Q: What does DFT-r2SCAN give for CsTlCu2Br3Cl (P1) (+1.2% biaxial strain in the (001) plane)?
A: The theoretical E_gap is 2.81 eV.

Task: estimate the DD-PBE0+SOC result for Pb2In2O5 (P4/mmm, No. 123).
Answer: theoretical E_gap 1.61 eV

Q: What does HSE12 give for α-PbO2-type stannic oxide (Pbcn, No. 60)?
A: The theoretical E_gap is 3.67 eV.
In the lab, SnO2 (Pbcn) shows a band gap of 3.74 eV (film, optical transmission).

Task: estimate the TPSS result for SiF4 (tetrafluorosilane) (I-43m, No. 217).
Answer: theoretical E_gap 8.52 eV

Task: estimate the DFT-HSE06 result for CsRbO (F-43m, No. 216).
Answer: theoretical E_gap 2.69 eV

Q: What does HSE12 give for MoC (molybdenum monocarbide) (Cmcm, No. 63) (pressurized to 8 GPa)?
A: The theoretical E_gap is 0.00 eV.
Measurements on MoC (phase not stated) at ambient pressure find a band gap of 0 eV (a metal, no gap).

Q: What does r²SCAN+D3(BJ)-ATM give for CaV2O6 (calcium metavanadate) (C2/m, No. 12) (-1.5% biaxial strain parallel to (001))?
A: The theoretical E_gap is 3.23 eV.

Q: What does HSEsol give for Ca2MgPd2 (Immm) (+2.4% biaxial strain in the (001) plane, other dimensions held)?
A: The theoretical E_gap is 0.00 eV.

Task: estimate the DFT-HSE06 result for Bi2Pd (C2/m, No. 12).
Answer: theoretical E_gap 0.00 eV
Measurements on Bi2Pd (I4/mmm) find a band gap of 0 eV (a metal, no gap).

Q: What does HSE06+D3 give for ZrSnSSe3 (P3m1, No. 156) (pressurized to 2 GPa)?
A: The theoretical E_gap is 1.04 eV.

Task: estimate the DD-r²SCANH result for ordered CuGa0.5Al0.5Se2 (I-4, No. 82) ([110], [001] shear strain component = +5.4%).
Answer: theoretical E_gap 1.73 eV
Experiment gives unstrained CuGa0.5Al0.5Se2 (alloy) a band gap of 2.21 eV (single crystal, 10 K, from A exciton series, wavelength-modulated reflectivity).

Task: estimate the r²SCAN+D3(BJ) result for 2H-tantalum(IV) selenide (P63/mmc, No. 194).
Answer: theoretical E_gap 0.00 eV
In the lab, it shows a band gap of 0 eV (2H, a metal, no gap).

Task: estimate the DFT-HSE06 result for CN (Pnnm, No. 58) (+2.4% biaxial strain parallel to (010)) (remark: doubtful: the k-points may have missed a band edge, or a crossing of bands).
Answer: theoretical E_gap 5.14 eV

Q: What does r²SCAN+D3(BJ) give for In2AlBAs4 (Amm2, No. 38)?
A: The theoretical E_gap is 0.00 eV.

Task: estimate the DFT-HSE06 result for Y2CN2O2 (P63/mmc, No. 194).
Answer: theoretical E_gap 5.11 eV

Q: What does DFT-HSE06 give for Pb3HgS2Se2 (R3m, No. 160)?
A: The theoretical E_gap is 1.18 eV.

Task: estimate the DFT-HSE06 result for Sn2Ge2SSe3 (R3m) (+1.5% uniaxial strain along [11-20]).
Answer: theoretical E_gap 0.35 eV

Task: estimate the AK13 result for ordered Sn0.5Ge0.5Se0.5Te0.5 (P21/m, No. 11) (ε_[010] = +1%, uniaxial).
Answer: theoretical E_gap 0.87 eV

Task: estimate the HSE12s+SOC result for As3AlN3Sb (Cm, No. 8).
Answer: theoretical E_gap 0.00 eV

Task: estimate the DFT-r2SCAN result for BeCd4SeTe4 (R3m, No. 160).
Answer: theoretical E_gap 1.08 eV

Task: estimate the r²SCAN0 result for ordered ZnSe0.5Te0.5 (R3m, No. 160) (+1% biaxial strain parallel to (0001)).
Answer: theoretical E_gap 2.48 eV
Measurements on unstrained ZnSe0.5Te0.5 (alloy, F-43m) find a band gap of 2.3 eV.

Task: estimate the TM result for ordered ZnGe0.5Si0.5Sb2 (I-42m, No. 121).
Answer: theoretical E_gap 0.00 eV

Q: What does DFT-HSE06 give for YAgTeSe (Cmm2, No. 35)?
A: The theoretical E_gap is 1.39 eV.

Q: What does HISS give for Tl2SCl6 (Immm, No. 71) (using the K2SCl6 cell parameters)?
A: The theoretical E_gap is 3.18 eV.